Computed values

Task: estimate the QSGW result for Tl₂CdGeSe₄ (I4̄2m).
Answer: least direct gap by QSGW 1.92 eV
Experiment gives it a band gap of 1.71 eV (tetragonal).

Task: estimate the DFT (r2SCAN) result for YCuS₂ (P3m1).
Answer: bulk modulus 80 GPa

Task: estimate the hybrid DFT (HSE06) result for Al₂WO₆ (Pbcn).
Answer: computed least direct gap 4.07 eV and computed band gap with spin-orbit coupling 3.97 eV

Q: What does r²SCAN+U give for zircon-type GdCrO₄?
A: The density is 5.56 g/cm³ and the energy above competing phases is -6 meV/atom.

Q: What does r²SCAN+rVV10 give for MnNiSi₂ (P2₁)?
A: The volume is 11.2 Å³ per atom.

Q: What does HSE06 with spin-orbit coupling where it matters, averaged at 300 K, over all directions give for Zn₂Sn₂AsP₃ (C2)?
A: The mean hole mass in HSE06 is 0.41 mₑ.

Task: estimate the DD-r²SCANH result for C₂H₂N₆ (P2₁/c).
Answer: excess of the least direct gap over the band gap by DD-r2SCANH 0.11 eV

Q: What does DFT (r2SCAN) give for ZrPd₆Tl (P4/mmm)?
A: The volume is 16.3 Å³ per atom.

Task: estimate the r²SCAN+U result for 2H-AgFeO2 (P63/mmc).
Answer: formation energy -1.17 eV per atom

Q: What does hybrid DFT (HSE06) give for natisite-type Na₂TiGeO₅?
A: The volume is 12.7 Å³ per atom.
As measured, Na2TiGeO5 (P4/nmm) has a volume of 13.74 Å³/atom (diffraction).

Task: estimate the DFT (PBEsol) result for CuBS2 (I-42d).
Answer: net magnetic moment 0.00 μB per atom

Q: What does r²SCAN+D4 give for Sb₃Te₂ (C2/m)?
A: The barrier to sliding is 2.99 meV/Å².

Task: estimate the band alignment (HSE06, as a correction to r²SCAN+U+rVV10) result for the (100) orthoferrite TbFeO₃ surface (remark: about 0.7 eV more on a face of like energy; 4f levels left out).
Answer: barrier for electrons from CdTe by HSE06 at the most stable face 0.93 eV

Q: What does DFT (r2SCAN) give for Y₅Hf₃N₈ (R3̄m)?
A: The elongation of the equilibrium shape is 1.01, the flatness of the equilibrium shape is 1, the share of the equilibrium shape on its main form of face is 100 %, the mean surface energy of the equilibrium shape is 1.345 J/m², the formation energy of a 5 nm particle is -1.807 eV per atom and the sphericity of the equilibrium shape is 0.81.

Q: What does DFT (r2SCAN) give for Hf₃SiN (Cmcm)?
A: The density is 12.13 g/cm³, the energy above competing phases is -6 meV/atom, the cohesive energy is 6.96 eV/atom and the states at Fermi level is 0.40 per eV per atom.

Task: estimate the DFT (r2SCAN) result for the (001) RbCu₄S₃ surface (P4/mmm).
Answer: surface energy 0.37 J/m²

Task: estimate the r²SCAN+rVV10 result for the (011̄) WSi₈As₇S₈ surface (P1) (remark: may be polar).
Answer: surface energy 0.25 J/m²

Task: estimate the DFT (r2SCAN) result for AgGa₅Se₄S₄ (P4̄2m).
Answer: volume 23.3 Å³ per atom

Task: estimate the DFT (r2SCAN) result for the (110) La₆Co₂Ag surface (Immm) (spin-unpolarized).
Answer: work function 2.90 eV

Q: What does DFT (r2SCAN) give for Hf₄CoAg (P4/mmm)?
A: The bulk modulus is 125 GPa.

Task: estimate the G₀W₀@r²SCAN, before the exciton result for TlBC₄N₄ (I4₁/a).
Answer: computed band gap by G0W0, before the exciton 8.04 eV

Task: estimate the DFT (r2SCAN) result for Fe6Ga2Al (P-3m1).
Answer: density 7.47 g/cm³, energy above competing phases 86 meV/atom, cohesive energy 4.21 eV/atom and states at Fermi level 0.97 per eV per atom

Q: What does DFT (r2SCAN) give for BeGeAsP (Cc)?
A: The density is 4.19 g/cm³, the energy above competing phases is 3 meV/atom and the cohesive energy is 3.77 eV/atom.

Q: What does DFT (r2SCAN) give for ZrTiO4 (P21212)?
A: The net magnetic moment is 0.00 μB per atom.

Task: estimate the DFT (r2SCAN) result for LaIrGe₃ (I4mm).
Answer: net magnetic moment 0.00 μB per atom

Q: What does the study of doping limits (r²SCAN, against HSE06's band edges) give for zinc-blende AlN?
A: The n-type doping limit below the conduction-band bottom is -1.59 eV and the p-type doping limit above the valence-band top is 0.44 eV.

Task: estimate the DFT (r2SCAN) result for Hf4Re3Al (Pmmm).
Answer: shear modulus 78 GPa and Young's modulus 206 GPa

Q: What does DD-r²SCANH with spin-orbit coupling give for Cd₂Si₂AsP₃ (C2)?
A: The computed band gap is 1.95 eV.

Q: What does derived from a search for surface states (r²SCAN+rVV10) give for Ag₂Ga₂Te₃Se (C2) (remark: may differ on a face or cut of like energy)?
A: The share of the crystal's semilocal gap that the face keeps is 100 %.

Task: estimate the DFT (r2SCAN) result for Ti₄MoRe₅ (P4/mmm).
Answer: volume 15.0 Å³ per atom

Q: What does DFT (r2SCAN) give for Gd₃N₂S (P3̄m1)?
A: The formation energy is -1.95 eV per atom.

Task: estimate the a hydrogen-like model (on r²SCAN's band mass) result for a Clᵢ center in In₄SnSe₄ (Pa3̄) (remark: a hydrogen-like estimate).
Answer: defect's donor level, below the conduction-band bottom 0.01 eV and defect's deepest level, from the nearer band edge 0.01 eV